DFT results

compound, symmetry, functional, shear modulus G [GPa], Young's modulus [GPa], measured
PbCl2-type barium bromochloride, -, r²SCAN+rVV10, 7, 20, -
B6Fe21Mn2, #225, r2SCAN, 82, 210, -
MoRu2, Cmcm, r2SCAN, 150, 388, -
Pm2Se3, #62, r2SCAN, 35, 91, -
CIPS (CuInP2S6), Cc, r2SCAN, 16, 40, -
AlInNa2Te4, #82, r2SCAN, 7, 19, -
Fe3O4, Cmcm, r²SCAN+U, 80, 211, "Fe3O4 (Fd-3m): shear modulus = 55.5 GPa (ultrasonic interferometry in a multi-anvil press); Fe3O4 (cubic, Fd-3m): Young's modulus = 230 GPa (polycrystal, 293 K, isotropic average from single-crystal data)"
Bi2Mg2Sr, #164, r2SCAN, 26, 62, -
samarium disilicate, #14, r2SCAN, 55, 142, -
CdO4Sc2, #227, r2SCAN, 59, 158, -
AlCuTb, #189, r2SCAN, 43, 111, -
Ag3O8V2, #2, r²SCAN+U, 25, 66, -